Q: What does r2SCAN give for orthorhombic FeO<sub>3</sub>Y?
A: The b-axis lattice constant is 7.602 Å.
Measurements on FeO3Y (Pnma) find a = 5.282, b = 5.595, c = 7.605 Å (orthorhombic perovskite, Pbnm setting, on the paper's own axes).

Q: What does r2SCAN give for Cl<sub>5</sub>Hg<sub>7</sub>InS<sub>6</sub> (space group P-1)?
A: The b-axis lattice constant is 10.659 Å, the lattice constant c is 13.910 Å, the α is 109.53 deg, the β is 105.73 deg and the γ is 93.06 deg.

Q: What does HSE06 give for triclinic P<sub>4</sub>Ru?
A: The b-axis lattice constant is 7.138 Å, the lattice constant c is 7.503 Å, the β is 90.38 deg and the γ is 100.39 deg.
Experiment gives it b = 7.145 Å (diffraction, on the paper's own axes).

Task: estimate the PBEsol result for Cr7C3 (space group Pnma).
Answer: b-axis lattice constant 6.859 Å and lattice constant c 11.938 Å
Experimentally, it has a = 4.526, b = 7.01, c = 12.142 Å (diffraction, on the paper's own axes).

Q: What does r2SCAN give for cesium dysprosium zinc telluride (CsDyZnTe<sub>3</sub>) (space group Cmcm)?
A: The b-axis lattice constant is 17.084 Å and the lattice constant c is 11.697 Å.
When it is measured, a = 4.384, b = 16.709, c = 11.619 Å (153 K, diffraction, on the paper's own axes).

Task: estimate the PBEsol result for barium lanthanum indium selenide (BaLa<sub>2</sub>In<sub>2</sub>Se<sub>7</sub>) (space group Pbam).
Answer: b-axis lattice constant 12.796 Å

Task: estimate the PBEsol result for potassium lead chloride (KPb<sub>2</sub>Cl<sub>5</sub>) (space group P2<sub>1</sub>/c) (remark: it relaxed far from the starting structure).
Answer: b-axis lattice constant 7.856 Å and lattice constant c 12.454 Å

Task: estimate the PBE result for orthorhombic PSi (space group Cmc2<sub>1</sub>) (remark: it relaxed far from the starting structure).
Answer: b-axis lattice constant 20.569 Å and lattice constant c 15.898 Å
In the lab, it shows a = 3.526, b = 20.563, c = 13.666 Å (single crystal, 293 K, single-crystal X-ray diffraction, on the paper's own axes).